HSE06 gives a (110)-oriented surface of Ge2Mo3Si4 (#139) (9.1 Å film) a theoretical band gap of 0.0 eV. HSE06+D3 gives a two-dimensional structure of sodium hexachloropalladate (#148) (1 layer) a theoretical band gap of 3.2 eV. HISS+SOC gives a (100)-oriented surface of HfO8SiTi2 (#35) (9.6 Å film) a theoretical band gap of 3.5 eV. HSE06 gives a (100)-oriented surface of As2HfNi7 (#139) (3.7 Å film) a theoretical band gap of 0.0 eV. HSE06 gives the (100) surface of SrO3 (Aea2) (11.7 Å film) a theoretical band gap of 4.3 eV. HSE06+D3(BJ) gives HfTiPt2Se8 (C2) a theoretical band gap of 0.8 eV. PBEsol+SOC gives TiCoNiCu (P4mm) a theoretical band gap of 0.0 eV. PBEsol predicts that niobia (#59) has a theoretical band gap of 2.2 eV. As measured, Nb2O5 (phase not stated) has a band gap of 3.4 eV (n-type). HSE06@PBE predicts that BaSSe (#9) has a theoretical band gap of 1.9 eV. HSEsol gives O4TiW (#18) a theoretical band gap of 0.0 eV. HSE06 gives a (110)-oriented surface of Fe5Pd2Pt3 (#123) (7.6 Å film) a theoretical band gap of 0.0 eV. r2SCAN gives a (110)-oriented surface of CoGaMn (#107) (10.4 Å film) a theoretical band gap of 0.0 eV. HSE06 predicts that a (11-20)-oriented surface of Co2NiPd (#187) (6.4 Å film) has a theoretical band gap of 0.0 eV. HISS gives Ta5Mo4Pt (P4/mmm) a theoretical band gap of 0.0 eV. r2SCAN+rVV10 predicts that a two-dimensional structure of lithium hexachloroiridate(IV) (#148) (1 layer) has a theoretical band gap of 0.0 eV. HSE06+D3(BJ) gives a two-dimensional structure of CdHgTe2 (#14) (3 layers) a theoretical band gap of 1.4 eV. SOGGA predicts that IrLaO6Rh (#149) (remark: not the ground state) has a theoretical band gap of 0.0 eV. HSE06 gives Cd2SeTe2Zn (#36) a theoretical band gap of 1.7 eV. HSE12 predicts that a two-dimensional structure of PdTaTe5 (#63) (2 layers) has a theoretical band gap of 0.0 eV. In experiments on bulk PdTaTe5 (layered orthorhombic, Cmcm), the band gap is 0 eV (metallic, no gap). LDA predicts that magnesium scandium selenide spinel has a theoretical band gap of 0.9 eV. Experimentally, it has a band gap of 2.3 eV (powder, optical absorption). PBEsol gives a (010)-oriented surface of CeRuSn (#12) (7.1 Å film) a theoretical band gap of 0.0 eV. HSE06 predicts that Ga2S2Te (#109) has a theoretical band gap of 3.1 eV. HISS+SOC predicts that a (110)-oriented surface of antimony thiophosphate (#20) (5.4 Å film) has a theoretical band gap of 3.6 eV. HSE06 predicts that C3Nb3Ta (#63) has a theoretical band gap of 0.0 eV. WC gives a (100)-oriented surface of Ag8AuPt2 (#12) (21.0 Å film) a theoretical band gap of 0.0 eV. r2SCAN predicts that a (10-11) film of Zn4Al (about 10 Å thick ({733} on the underlying cubic axes), with Li for the outermost Zn) has a theoretical band gap of 0.0 eV. HSE06 gives BCCoLa (#129) a theoretical band gap of 0.0 eV. r2SCAN+SOC predicts that Cd2MgS2Se (#44) has a theoretical band gap of 1.9 eV. PBEsol predicts that a (001)-oriented surface of lithia (#136) (4.6 Å film) has a theoretical band gap of 2.6 eV. Measurements on bulk Li2O (Fm-3m) find a band gap of 8.0 eV. HSE06 gives a (010)-oriented surface of Ag2Cr2MnS6 (#12) (10.2 Å film) a theoretical band gap of 1.0 eV. r2SCAN+rVV10 predicts that RuSc6Se2 (#189) has a theoretical band gap of 0.0 eV. HSE06 gives a (010)-oriented surface of BPd2 (#58) (7.6 Å film) a theoretical band gap of 0.0 eV.